Simulation summary

We ran DFT-r2SCAN on orthorhombic GeSi₇ [Pmm2] and found that its atomic volume is 20.4 A^3/atom.
We ran Tersoff (force field) on trigonal SiGe [P3m1] (-1% uniaxial strain along [1-100]) and found that its atomic volume is 21.2 A^3/atom.
We ran DFT (LDA) on cubic antimony [Pm3̄m] and found that its atomic volume is 28.9 A^3/atom. In experiments on it, the volume is 31.55 Å³/atom (diffraction).
When trigonal YAlO₃ [P3m1] (at 6 GPa) is calculated with DFT-PBEsol, the atomic volume is 11.1 A^3/atom. Experimentally, YAlO3 (P63/mmc) at ambient pressure has a volume of 12.34 Å³/atom (diffraction).
When Ni3Cu [I4/mmm] (-3% uniaxial strain along [110]) is calculated with SevenNet-l3i5 (machine-learned potential), the atomic volume is 10.9 A^3/atom.
We ran MACE-MPA-0 (machine-learned potential) on rhombohedral InAlO₃ [R3̄c] (+1% biaxial strain in the (0001) plane) and found that its atomic volume is 10.4 A^3/atom.
We ran MACE-MPA-0 (machine-learned potential) on MnNi3 [Pm-3m] (-1.6% biaxial strain in the (110) plane) and found that its atomic volume is 11.2 A^3/atom. Measurements on unstrained MnNi3 (Pm-3m) find a volume of 11.60 Å³/atom (diffraction).
We ran DFT-PBEsol on cubic scandium dichloride [Fm3̄m] and found that its atomic volume is 20.5 A^3/atom.